{"formula": "Hf3Zr2Mn", "sg": "Cmmm", "case": "(100) surface, 4.9 Å film", "xc": "GGA-PBEsol", "DOS within ~0.2 eV of E_F [states/eV per atom]": 1.230}
{"formula": "orthorhombic ordered Ta₀.₂₅Nb₀.₇₅O₂", "sg": "Immm, No. 71", "case": "(001) surface, 10.5 Å thick", "xc": "HSE06", "DOS within ~0.2 eV of E_F [states/eV per atom]": 0.283}
{"formula": "tetragonal NbMo", "sg": "P4/nmm, No. 129", "case": "(100) surface, 9.0 Å thick", "xc": "r²SCAN", "remark": "doubtful", "DOS within ~0.2 eV of E_F [states/eV per atom]": 0.872}
{"formula": "rhombohedral VSn₂Se₆", "sg": "R3̄, No. 148", "xc": "rVV10", "remark": "not the ground state; doubtful", "DOS within ~0.2 eV of E_F [states/eV per atom]": 0.582, "G_H [GPa]": 14.36, "Hill Young's modulus E_H [GPa]": 38.57, "elastic constant C11 [GPa]": 92.82, "elastic constant C12 [GPa]": 30.71, "elastic constant C13 [GPa]": 28.72}
{"formula": "RhCoP", "sg": "P4/nmm", "case": "(100) surface, 8.7 Å film", "xc": "HSE06", "DOS within ~0.2 eV of E_F [states/eV per atom]": 0.485}
{"formula": "orthorhombic Zr₃N₂", "sg": "Immm, No. 71", "case": "(010) surface, 9.0 Å thick", "xc": "r2SCAN+SOC", "DOS within ~0.2 eV of E_F [states/eV per atom]": 0.362}
{"formula": "monoclinic TaPdTe₂", "sg": "P2₁/c, No. 14", "case": "nanosheet, 1L", "xc": "HSE06+D3(BJ)", "DOS within ~0.2 eV of E_F [states/eV per atom]": 0.259}
{"formula": "ZrRuIn", "case": "(010) film, about 12 Å thick ({001} on the underlying tetragonal axes), with Zn for the outermost In", "xc": "HSE12s", "DOS within ~0.2 eV of E_F [states/eV per atom]": 0.605}
{"formula": "orthorhombic ScAu₃", "sg": "Pmmn, No. 59", "case": "(100) surface, 7.2 Å thick", "xc": "WC", "DOS within ~0.2 eV of E_F [states/eV per atom]": 0.357}
{"formula": "monoclinic AgCu₉", "sg": "C2/m, No. 12", "case": "(010) surface, 5.4 Å thick", "xc": "HSE06", "remark": "doubtful", "DOS within ~0.2 eV of E_F [states/eV per atom]": 0.291}
{"formula": "Cs2IrCl4Br2", "sg": "I4/mmm", "case": "(100) surface, 11.1 Å film", "xc": "r²SCAN", "DOS within ~0.2 eV of E_F [states/eV per atom]": 0.528, "spin polarization near the Fermi level [%]": -88.99, "largest local magnetic moment (spin contribution) [μ_B]": 0.635}
{"formula": "NaCl-type neptunium monosulfide", "case": "(001) surface, 8.1 Å thick", "xc": "GGA-PBEsol", "DOS within ~0.2 eV of E_F [states/eV per atom]": 3.444, "spin polarization near the Fermi level [%]": 88.73, "largest local magnetic moment (spin contribution) [μ_B]": 3.417}
{"formula": "monoclinic NiCu₂Sn₄", "sg": "C2/m, No. 12", "case": "(010) surface, 10.3 Å thick", "xc": "TM", "DOS within ~0.2 eV of E_F [states/eV per atom]": 0.410}
{"formula": "monoclinic PtNiZn₃", "sg": "C2/c, No. 15", "case": "(001) surface, 4.3 Å thick", "xc": "vdW-DF-cx", "remark": "doubtful", "DOS within ~0.2 eV of E_F [states/eV per atom]": 0.493}
{"formula": "CaPd2Au4", "sg": "I4/mmm", "xc": "r²SCAN", "DOS within ~0.2 eV of E_F [states/eV per atom]": 0.326}
{"formula": "Mn3Ga", "sg": "P63/mmc", "xc": "HSE12s", "remark": "not the ground state", "DOS within ~0.2 eV of E_F [states/eV per atom]": 0.490, "spin polarization near the Fermi level [%]": -53.51, "largest local magnetic moment (spin contribution) [μ_B]": 3.792, "lab value": "Mn3Ga (I4/mmm): ordered moment = 2 μB (powder, for Mn, neutron diffraction)"}
{"formula": "monoclinic HfSnSe₂Te₂", "sg": "C2/m, No. 12", "case": "(100) surface, 6.2 Å thick", "xc": "WC", "DOS within ~0.2 eV of E_F [states/eV per atom]": 0.304}
{"formula": "SrIrNiSb2", "case": "(100) film, about 11 Å thick (on the ordered crystal's own axes)", "xc": "GGA-PBEsol", "DOS within ~0.2 eV of E_F [states/eV per atom]": 0.655}
{"formula": "LaPt2SnP", "sg": "P4/nmm", "case": "(110) surface, 8.9 Å film", "xc": "HISS", "DOS within ~0.2 eV of E_F [states/eV per atom]": 0.489}
{"formula": "HfAuCuIn", "case": "thin (110)-oriented layer, film thickness ~9 Å", "xc": "HSE06", "DOS within ~0.2 eV of E_F [states/eV per atom]": 0.334}
{"formula": "ZrPo", "sg": "P63/mmc", "case": "(10-10) surface, 6.5 Å film", "xc": "GGA-PBEsol", "remark": "doubtful", "DOS within ~0.2 eV of E_F [states/eV per atom]": 0.518}
{"formula": "tetragonal Ba₂Y₂Bi₂S", "sg": "I4/mmm, No. 139", "case": "(100) surface, 5.2 Å thick", "xc": "r²SCAN", "DOS within ~0.2 eV of E_F [states/eV per atom]": 1.349}
{"formula": "MgYPt4Al2", "sg": "R-3m", "xc": "r2SCAN+D3(BJ)-ATM", "DOS within ~0.2 eV of E_F [states/eV per atom]": 0.400}
{"formula": "HfAuN", "sg": "I4/mmm", "case": "(100) surface, 7.7 Å film", "xc": "mBEEF", "remark": "doubtful", "DOS within ~0.2 eV of E_F [states/eV per atom]": 0.349}